DFT results

Experiment gives CaTiO3 (Pnma) a band gap of 3.4 eV (single crystal). Within optB88-vdW, cubic calcium titanate (Pm-3m) is found to have a computed energy gap of 1.91 eV.
scheelite hafnium germanate was studied in HSE06+D3, where its computed energy gap equals 6.34 eV.
cubic CaZrO3 (Pm-3m) was studied in MS2, where its computed energy gap equals 3.67 eV.
As measured, RuS2 (Pa-3) has a band gap of 1.4 eV (laurite, approximate value). Within r2SCANh, pyrite-type RuS2 (Pa-3) is found to have a computed energy gap of 1.69 eV.
RbBO2 (R-3c) was studied in RPBE, where its computed energy gap equals 3.86 eV.
half-Heusler TiCoSb (F-43m) was studied in PBE0, where its computed energy gap equals 2.13 eV.
In the lab, BiSeI (Pnma) shows an optical gap of 1.32 eV (light polarised E perpendicular to c). bismuth selenoiodide (BiSeI) (Pnma) was studied in B3LYP (remark: it relaxed far from the starting structure), where its computed energy gap equals 2.65 eV.
Within r2SCANh, TlInP2Se6 (P-1) (on the r2SCAN+rVV10 structure) is found to have a computed energy gap of 2.28 eV.
When FeCr2O4 (Fddd) is measured, the band gap is 2.5 eV (single crystal, 10 K, optical conductivity onset from reflectivity). Within HSE06+D3, iron chromite (FeCr2O4) (Fd-3m) (remark: D3 may have made this false) is found to have a computed energy gap of 3.01 eV.
Experiment gives Na2ZnGe2Se6 (tetragonal) a band gap of 2.36 eV. Na2ZnGe2Se6 (I4/mcm) was studied in HSEsol, where its computed energy gap equals 2.29 eV.
BaHo2CuO5 (Pnma) was studied in r2SCAN0 (remark: 4f levels left out), where its computed energy gap equals 5.27 eV.
Within CAM-B3LYP, Pb2MnO4 (lead manganese oxide) (P-421c) (on the r2SCAN+U structure) is found to have a computed energy gap of 5.38 eV.
In the lab, Gd3Ga5O12 (Ia-3d) shows a band gap of 5.66 eV (single crystal, spectroscopic ellipsometry and transmittance). Gd3Ga5O12 (Ia-3d) was studied in PBE0, where its computed energy gap equals 5.89 eV.
GaCl3 (C2/m) was studied in B3LYP (remark: it relaxed far from the starting structure), where its computed energy gap equals 6.39 eV.
As measured, LiCl (Fm-3m) has a band gap of 9.4 eV (rock salt, mostly low-temperature values). rock-salt LiCl (Fm-3m) (on the r2SCAN structure) was studied in LC-ωPBE, where its computed energy gap equals 13.23 eV.
In the lab, NaH3Se2O6 (P21/c) shows an optical gap of 4.9 eV (single crystal, 298 K, approximate value, optical absorption edge). Within BLYP, sodium trihydrogen selenite (NaH3Se2O6) (P21/c) is found to have a computed energy gap of 4.18 eV.
In the lab, KI (Fm-3m) shows a band gap of 6.0 eV (rocksalt). Within HSE06+D3, KI (Fm-3m) is found to have a computed energy gap of 5.15 eV.
zircon terbium vanadate was studied in HSE (remark: 4f levels left out), where its computed energy gap equals 4.59 eV.
Within G0W0 from r2SCAN, plus r2SCAN's shift by spin-orbit coupling, antifluorite potassium telluride (on the r2SCAN+rVV10 structure) is found to have a computed energy gap of 3.83 eV.
Within mBJ, La10OSe14 (I41/acd) (on the r2SCAN+rVV10 structure) is found to have a computed energy gap of 1.96 eV.
As measured, Na2In2SiS6 (Cc) has a band gap of 3.27 eV (monoclinic). Na2In2SiS6 (Cc) was studied in r2SCAN+rVV10, where its computed energy gap equals 2.79 eV.
Experiment gives AlVTe2O8 (P21/c) a band gap of 2.9 eV (UV-vis diffuse reflectance). AlVTe2O8 (P21/c) was studied in B3LYP, where its computed energy gap equals 4.65 eV.
In the lab, NiP2 (C2/c) shows an optical gap of 0.73 eV (300 K, direct). Within r2SCAN0, monoclinic nickel diphosphide is found to have a computed energy gap of 1.98 eV.
As measured, CdTeO3 (phase not stated) has a band gap of 3.9 eV (direct). Within vdW-DF3-opt2, β-cadmium tellurite is found to have a computed energy gap of 2.59 eV.
Experiment gives Gd2CuO4 (I4/mmm) a band gap of 1.41 eV (powder, diffuse reflectance). Within RPBE, gadolinium cuprate (Gd2CuO4) (I4/mmm) is found to have a computed energy gap of 0.00 eV.
KAg2SbS3 (P-1) (on the r2SCAN structure) was studied in G0W0 from r2SCAN, plus r2SCAN's shift by spin-orbit coupling, where its computed energy gap equals 2.78 eV.
Experiment gives CoP2 (P21/c) a band gap of 0.34 eV (powder, temperature dependence of resistivity). cobalt diphosphide (CoP2) (P21/c) (on the r2SCAN structure) was studied in B3LYP, where its computed energy gap equals 1.21 eV.
Measurements on BaSe (Fm-3m) find a band gap of 3.58 eV. rocksalt barium selenide (on the r2SCAN+rVV10 structure) was studied in HSE, where its computed energy gap equals 2.81 eV.
BaSm2Ti4O12 (barium samarium titanium oxide) (Pm) was studied in GGA-PBE (remark: 4f levels left out), where its computed energy gap equals 2.31 eV.
When LaGaO3 (Pnma) is measured, the band gap is 4.4 eV. orthorhombic lanthanum gallate (on the r2SCAN structure) was studied in G0W0 from HSE06, where its computed energy gap equals 6.40 eV.
In the lab, CdP4 (P21/c) shows a band gap of 0.91 eV. cadmium tetraphosphide (CdP4) (P21/c) (on the r2SCAN structure) was studied in QSGW, where its computed energy gap equals 1.22 eV.
Experiment gives Ba2YGaTe5 (Cmc21) a band gap of 1.08 eV (powder, diffuse reflectance). Within B3LYP, Ba2YGaTe5 (barium yttrium gallium telluride) (Cmc21) is found to have a computed energy gap of 1.55 eV.